When Bi1 O2 Y2 [I4/mmm] is calculated with DFT (LDA) (remark: without LO-TO splitting), the highest phonon wavenumber at q = 0 (without LO–TO splitting) is 559 cm^-1. We ran hybrid DFT (HSE06) on Al2 As3 In3 P2 [R3m] (+0.5% biaxial strain in the (0001) plane) and found that its lowest zone-center optical phonon frequency (negative if imaginary) is 38.82 cm^-1. We ran BEEF-vdW on Co2 Ru1 W1 [P4/mmm] and found that its atomic volume is 12.7 A^3/atom. When Ti6PdIn [Pm-3] is calculated with LAK (remark: doubtful: it includes the strain energy of another functional's geometry), the E_form is -0.14 eV per atom. When Cr3 N2 [R-3m] (-0.8% uniaxial strain along [1-100]) is calculated with r2SCAN+rVV10, the density of states within about 0.2 eV of the Fermi energy is 0.689 states/eV per atom, the strain energy is 0.876 meV/atom and the uniaxial normal stress (compression negative) is -4.169 GPa. We ran hybrid DFT (HSE06) on Al3 As4 Ga2 P1 [Imm2] (at 2 GPa) and found that its atomic volume is 21.9 A^3/atom. In experiments on Mo1 N1 Ta1 (P4/nmm), the volume is 12.34 Å³/atom (diffraction). When Mo1 N1 Ta1 [P4/nmm] is calculated with rev-vdW-DF2, the atomic volume is 12.3 A^3/atom. We ran rMS-RPBEl on Cd1 Mg1 S4 Zn2 [I-42m] (+1.5% uniaxial strain along [110]) and found that its atomic volume is 22.5 A^3/atom. We ran hybrid DFT (HSE06) on Hf1 Pt7 [Fm-3m] and found that its E_form is -0.60 eV per atom. When Cu2 Ge1 S1 Te3 Zn1 [Cm] (+1.2% uniaxial strain along [010]) is calculated with PET-OMAD-S (machine-learned potential), the lowest zone-center optical phonon frequency (negative if imaginary) is 54.93 cm^-1. When PbSi2Ge2 [Cm] is calculated with hybrid DFT (HSE06), the E_form is 0.20 eV per atom. We ran r2SCAN+rVV10 on Hf1 Pt4 Se9 Te1 [P3m1] (remark: doubtful: two programs disagree under rVV10) and found that its c is 27.66 angstrom. We ran vdW-DF-cx on infinite-layer SrCuO2 [P4/mmm] and found that its atomic volume is 13.2 A^3/atom. We ran DFT (PBEsol) on Ag2 Rb2 Se1 Te1 [P-6m2] and found that its computed E_gap is 0.00 eV. When C3 S1 Se2 Y6 [C2/m] is calculated with hybrid DFT (HSE06), the computed direct band gap is 0.816 eV. When Ca5 S1 Se1 Te3 [Cm] is calculated with SevenNet-0 (machine-learned potential), the atomic volume is 29.7 A^3/atom. When CaAuAl6 [P4/mmm] is calculated with MACE-MPA-0 (machine-learned potential), the lowest zone-center optical phonon frequency (negative if imaginary) is 81.49 cm^-1. When Mo2 Ti2 Zr1 [R-3m] is calculated with hybrid DFT (HSE06) (remark: doubtful: it includes the strain energy of another functional's geometry), the E_form is -0.04 eV per atom. We ran hybrid DFT (HSE06) on Ca1 S4 Se2 Zn5 [P3m1] and found that its computed E_gap is 2.49 eV. When Ba1 O6 Ta2 [Pbam] is calculated with HISS, the B0 is 144 GPa. In the lab, Ba2 O7 V2 (P-1) shows a band gap of 3.09 eV (powder, UV-visible absorption edge). When Ba2 O7 V2 [C2/m] is calculated with hybrid DFT (HSE06), the computed direct band gap is 4.997 eV. When WNbSi2 [P4mm] is calculated with DFT (PBEsol), the Debye temperature from elastic constants is 493.3 K. We ran HSE12s on La2 Ni1 P2 [I4/mmm] (remark: without LO-TO splitting) and found that its highest phonon wavenumber at q = 0 (without LO–TO splitting) is 389 cm^-1. When Cr1 Li8 [I4/mmm] is calculated with PBEsol+SOC, the magnetic moment is 0.55 Bohr magnetons per atom. We ran DFT (PBEsol) on Al1 As1 In2 Sb4 [Pm] and found that its atomic volume is 32.4 A^3/atom. When Ga1 La1 Ni2 [R-3m] is calculated with DFT (PBEsol), the density of states within about 0.2 eV of the Fermi energy is 0.720 states/eV per atom, the Fermi-surface average of vF is 3.794 10⁵ m/s, the shear modulus (VRH average) is 34.50 GPa, the E_Hill is 92.12 GPa, the C11 is 173.2 GPa and the C12 is 69.99 GPa. When Fe1 Na1 S3 [R-3] (-1% biaxial strain in the (0001) plane) is calculated with DFT (PBEsol) (remark: without LO-TO splitting), the highest phonon wavenumber at q = 0 (without LO–TO splitting) is 446 cm^-1. We ran QSGW on Bi1 Ca2 O6 Sc1 [R3] (+2.25% shear strain between [0001] and [11-20]) and found that its computed direct band gap is 5.347 eV. We ran DFT (r2SCAN) on Hf2NbN3 [Immm] and found that its lowest zone-center optical phonon frequency (negative if imaginary) is 98.04 cm^-1. When Au1 Sn1 [Pm-3m] is calculated with DFT (r2SCAN), the density of states within about 0.2 eV of the Fermi energy is 0.412 states/eV per atom, the Fermi-surface average of vF is 12.87 10⁵ m/s, the free-carrier plasma energy averaged over all directions is 9.335 eV, the direction-averaged ρλ is 7.689 10⁻¹⁶ Ω m² and the ΔE relative to P63/mmc is 213.9 meV/atom. When Mg2NBr [R-3m] is calculated with DFT (PBEsol), the birefringence Δn (ne − no) is 0.142. When Al1 S2 Sn1 [I4/mcm] is calculated with AM05, the density of states within about 0.4 eV of the Fermi energy is 0.305 states/eV per atom.